Crystal; Symmetry; Case; experimental value; Functional; Remark; Result
Sn2Cr3Se8 (tin chromium selenide); C2/m; -; -; HSE06 hybrid DFT; -; largest spin moment on one atom 3.170 μB
Ga3AlSe3S; P3m1; at 3 GPa; -; r2SCAN+D3(BJ); -; "lattice constant a 3.651 Å; lattice constant c 30.57 Å; density 4.753 g/cm³; mean distance to the nearest neighbour 2.393 Å; shortest distance from Ga to its first shell of neighbours 2.339 Å; longest distance from Ga to its first shell of neighbours 2.459 Å"
Y3Fe3Sn; Cmcm; -; -; DFT (PBEsol); -; lowest optical phonon at the zone centre (negative if imaginary) 60.77 cm⁻¹
Mn-Mo-Pt-Ni compound Mn2Mo3Pt2Ni3; P4/mmm; +2% biaxial strain in the (110) plane; -; r2SCAN meta-GGA; doubtful: the cells may be in different spin or electronic states, so their differences needn't come from the stated change; "density of states within about 0.2 eV of the Fermi level 0.676 states/eV per atom; spin polarisation near the Fermi level 1.75 %"
half-Heusler ScNiSb; -; -; band gap = 0.38 eV (Arrhenius fit of resistivity); DFT (PBEsol); -; theoretical band gap 0.28 eV
CaC4O4; I41/amd; -; -; DFT (PBEsol); -; formation energy -1.17 eV/atom
Li2HgSiSe3Te; P1; P1 order with 50% unlike pairs; -; DFT (PBEsol); -; "density 5.009 g/cm³; mean distance to the nearest neighbour 2.416 Å; lattice constant a 7.043 Å; lattice constant b 7.150 Å; lattice constant c 8.417 Å"
Ti-Cu-Al compound Ti5Cu6Al; Immm; +1.6% biaxial strain in the (010) plane; -; EAM (force field); doubtful: it relaxed to a cell whose proportions differ from the given one's by over 8%; "energy relative to the unstrained cell 0.464 meV/atom; mean in-plane stress, positive in tension 0.392 GPa"
half-Heusler ZrPtPb; -; -; -; PET-OMAD-S (machine-learned potential); -; "longitudinal speed of sound in a polycrystal 4.057 km/s; transverse speed of sound in a polycrystal 2.114 km/s; elastic Debye temperature 251.2 K"
KLaZr2O6 (potassium lanthanum zirconium oxide); Amm2; -; -; MACE-MPA-0 (machine-learned potential); -; lowest optical phonon at the zone centre (negative if imaginary) -35.23 cm⁻¹
Mg2HfSbO6; R3; -; -; r2SCAN meta-GGA; -; "density 6.430 g/cm³; mean distance to the nearest neighbour 2.046 Å; lattice constant a 5.296 Å; lattice constant c 14.19 Å; mean distance from the Sb site to its 6 nearest neighbours 2.141 Å"
Fe-Co-Pt-Ni compound Fe5Co3PtNi; P4mm; -1.5% uniaxial strain along [110]; -; MS2; doubtful: it relaxed to a cell whose proportions differ from the given one's by over 8%; net magnetic moment 2.11 μB/atom
Mg4Co2NiZn; R-3m; -; -; HSE03; -; theoretical band gap 0.00 eV
ZnHgSSe; P3m1; -4.5% biaxial strain in the (10-10) plane, other dimensions held; -; r2SCAN meta-GGA; -; theoretical band gap 0.91 eV
Mg2ZnBN3; P63/mmc; -2.25% biaxial strain in the (0001) plane; -; GLLB-SC; -; theoretical band gap 2.23 eV
Pb3Ti2O5F4; I4/mmm; at 4 GPa; -; r2SCAN meta-GGA; -; change in volume -2.974 %
C4H8N2OS; P21/c; -; -; r2SCAN+D3(BJ); -; theoretical band gap 3.22 eV
MgMnMo2O8 (magnesium manganese molybdenum oxide); P2; +0.5% biaxial strain in the (010) plane; -; DFT (PBEsol); doubtful; mean electron effective mass 2.11 m_e
Ca-Au-Pb compound Ca5Au4Pb; P4/mmm; -; -; SevenNet-0 (machine-learned potential); -; volume 25.6 Å³/atom
KYIn2Cl6 (potassium yttrium indium chloride); R3; -; -; HSE06 hybrid DFT; -; formation energy -1.77 eV/atom
Mg4S2SeTe; P3m1; +1% biaxial strain in the (0001) plane; -; GW (G₀W₀@PBE); -; theoretical band gap 2.86 eV
PbTiO3 (lead titanium oxide); R-3c; -; -; HSE06 hybrid DFT; -; median energy of the optical transitions 6.999 eV
Ga3BN2Sb2; Pm; -; -; TM; -; theoretical band gap 0.00 eV
Ca2FeO3Br; P4/nmm; -; -; r2SCAN+D3(BJ); not the ground state; "elastic constant C13 23.97 GPa; elastic constant C33 45.78 GPa; elastic constant C44 29.55 GPa; largest spin moment on one atom 3.751 μB; Poisson's ratio (Hill average) 0.218"
VGaF3 (vanadium gallium fluoride); Pm-3m; +1% biaxial strain in the (001) plane; -; PBEsol+U; -; net magnetic moment 0.00 μB/atom
CrN; P63mc; -; CrN (Fm-3m): volume = 8.92 Å³/atom (diffraction); DFT (PBEsol); -; volume 7.9 Å³/atom
Lu-Au compound LuAu2; P6/mmm; -; -; DFT (PBEsol); without LO-TO splitting; highest zone-center phonon frequency 157 cm-1
Pb4STe3; R-3m; -3% biaxial strain in the (0001) plane; -; r2SCAN meta-GGA; -; "lattice constant a 4.387 Å; lattice constant c 91.26 Å; density 8.147 g/cm³; mean distance to the nearest neighbour 3.153 Å; shortest distance from Te to its first shell of neighbours 3.218 Å; longest distance from Te to its first shell of neighbours 3.228 Å"
Ti3Co2Au3; P-62m; at 4 GPa; -; SCAN; -; density of states within about 0.2 eV of the Fermi level 0.682 states/eV per atom
RbBiSTe; R3m; -; -; DFT-LDA; without LO-TO splitting; highest zone-center phonon frequency 212 cm-1
Ti12CO3N2; Cmm2; at 7.5 GPa; -; MACE-MPA-0 (machine-learned potential); -; volume 12.0 Å³/atom
SiH2Br2; C2/c; at 4 GPa; -; rVV10; -; mean electron effective mass 0.46 m_e